First-principles data

CdAg3Mg2La3 (space group Amm2) was studied in r2SCAN, where its ρ equals 6.40 g/cm³, its decomposition energy (negative if stable) equals -8 meV atom⁻¹, its cohesive energy equals 3.07 eV per atom and its electronic density of states at the Fermi level N(EF) equals 1.00 per eV per atom.
Within HSE06, InZnAsTe (space group Pmn2_1) is found to have a calculated band gap Eg of 1.24 eV.
Be3PdY (space group I4mm) was studied in PBEsol, where its ρ equals 5.32 g/cm³ and its electronic density of states at the Fermi level N(EF) equals 0.47 per eV per atom.
Tl16CaSr (space group P4/mmm) was studied in r2SCAN, where its magnetization M equals 0.00 μ_B/atom.
Within r2SCAN, IrMg2H5 (space group I4mm) is found to have a ΔEf of -0.43 eV per atom.
Mg2SbI (space group R-3m) was studied in r2SCAN+rVV10, averaged at 300 K, where its ⟨mh*⟩ equals 0.853 m_e.
CdCN2 (space group R3m) was studied in HSE06, where its calculated band gap Eg equals 2.93 eV.
AlKAs2 (space group P4_2/ncm) was studied in r2SCAN+rVV10, where its ρ equals 3.30 g/cm³, its decomposition energy (negative if stable) equals 31 meV atom⁻¹ and its cohesive energy equals 3.28 eV per atom.
Tl9Tb (space group Cmmm) was studied in r2SCAN (remark: 4f moments left out), where its magnetization M equals 0.00 μ_B/atom.
SnZr2O6 (space group P312) was studied in r2SCAN, where its calculated band gap Eg equals 3.75 eV.
Within r2SCAN+rVV10, Tl4V2O7 (space group P-3m1) is found to have a cell volume per atom of 17.7 Å³ per atom. Experimentally, Tl4V2O7 (P-3m1) has a volume of 18.17 Å³/atom (293 K, diffraction).
Within rev-vdW-DF2, NbI2Cl3 (space group Pmmn) is found to have a cell volume per atom of 36.5 Å³ per atom.
Within r2SCAN+rVV10, BiBaS2F (space group P2_1/m) (remark: without LO-TO splitting) is found to have an ω_max(Γ) of 369 cm-1.
ThFe2P2 (space group I4/mmm) was studied in r2SCAN, where its cell volume per atom equals 15.3 Å³ per atom.
Y2LaB6C3 (space group R-3m) was studied in anisotropic Eliashberg theory in r2SCAN, where its anisotropic Eliashberg Tc (r2SCAN) equals 2.1 K.
B1 BaO (gap: HSE06, wavelength: 589, thickness: 500) was studied in an independent-particle absorption spectrum (r2SCAN+rVV10, shifted to HSE06's gap), where its calculated absorption onset relative to the band gap equals 0.26 eV, its refractive index n (λ = 589 nm) equals 1.97 and its birefringence Δn at 589 nm equals 0.000. Experiment gives it a refractive index of 1.98 (rock-salt, at 589 nm).
Within PBEsol, ThCaB4C4 (space group P4/m) (wavelength: 532, thickness: 10) is found to have a smallest principal value of ħω_p of 3.74 eV, an optical reflectivity at a wavelength of 532 nm of 26 %, a localised surface plasmon Q factor (−ε1/ε2) for 532 nm light of 0.00, a L* of 58, a redness (a*) of 1 and a b* component in CIE L*a*b* color space of -2.
ZnLiSb (space group F-43m) (temperature: 300, grain: 50) was studied in Boltzmann equation in r2SCAN, where its directionally averaged lattice thermal conductivity κL at 300 K from the r2SCAN phonon BTE equals 4.54 W/(m·K) and its r2SCAN κph at 300 K for a crystallite size of 50 nm equals 3.1 W/(m·K).
BiMg2CsTe (space group I4mm) was studied in r2SCAN+rVV10, where its magnetization M equals 0.00 μ_B/atom.
Within r2SCAN, Hg3LiS3I (space group R3m) is found to have a magnetization M of 0.00 μ_B/atom.
Within a learned potential, harmonic, on a structure that the potential relaxed and DFT didn't, GaInAg2Se4 (space group I-4) (element: Ag) is found to have a MLIP-predicted lowest ω_opt(Γ) (< 0 if imaginary) of 23 cm-1, a highest Γ-point phonon frequency without LO-TO splitting (machine-learning potential) of 249 cm-1, a MLIP-predicted frequency of the softest cell-doubling mode (negative for an unstable mode) of 23 cm-1, a frequency of the most unstable phonon mode with a machine-learned interatomic potential (negative, or 0 if all modes are stable) of 0 cm-1, a highest phonon frequency from a machine-learned interatomic potential of 268 cm-1 and an average phonon frequency from a machine-learning interatomic potential of 137 cm-1.
Within r2SCAN, from the Fermi surface, TaPt6Sb (space group P21/m) is found to have an average unscreened plasma frequency of 2.79 eV.
GaInO3 II was studied in HSE06, where its ΔEf equals -1.79 eV per atom.
AlGaPd2 (space group P4/mmm) was studied in r2SCAN, where its ρ equals 8.96 g/cm³, its cohesive energy equals 4.38 eV per atom and its electronic density of states at the Fermi level N(EF) equals 0.322 per eV per atom.